First-principles data

GAM run on SnAs2O6F2 (space group P-3m1) (remark: doubtful: it includes the strain energy of another functional's geometry) finished: formation enthalpy = -1.42 eV per atom
DFT-LDA run on Cd2OS (space group P3m1), 1.5 GPa (remark: without LO-TO splitting) finished: highest phonon wavenumber at q = 0 (without LO–TO splitting) = 433 cm⁻¹
MS1 run on L12 VRh3 finished: cell volume per atom = 13.4 Å³ per atom [lab value: volume 13.55 Å³/atom (diffraction)]
DFT (PBEsol) run on Zr2AuZn (space group Pmmm) (remark: without LO-TO splitting) finished: highest phonon wavenumber at q = 0 (without LO–TO splitting) = 209 cm⁻¹
r2SCAN meta-GGA run on titanium nitride (space group Pm-3m) (remark: without LO-TO splitting) finished: highest phonon wavenumber at q = 0 (without LO–TO splitting) = 513 cm⁻¹
HSE06 hybrid DFT run on ordered Cs0.5Na0.5MgSb0.25As0.75 (space group I4mm), -2.4% isotropic strain within the (001) plane finished: calculated energy gap = 1.45 eV
PET-MAD-S 1.6 (machine-learned potential) run on Mg2PN3 (space group Cmc21), -1% biaxial strain in the (100) plane finished: energy difference ΔE with respect to the unstrained lattice = 1.986 meV per atom, direction-averaged in-plane stress σip (positive for tension) = -2.914 GPa
r2SCAN meta-GGA run on TiNi2Ga (space group P4/mmm) finished: density of states within about 0.2 eV of the Fermi energy = 0.743 states/eV per atom, Fermi velocity averaged over the Fermi surface = 2.923 10⁵ m/s, Drude plasma energy ħω_p averaged over directions = 4.112 eV, in-plane Drude plasma frequency = 4.293 eV, bare c-axis plasma frequency ωp,c = 3.725 eV, product of resistivity and electron mean free path, averaged over directions = 10.68 10⁻¹⁶ Ω m²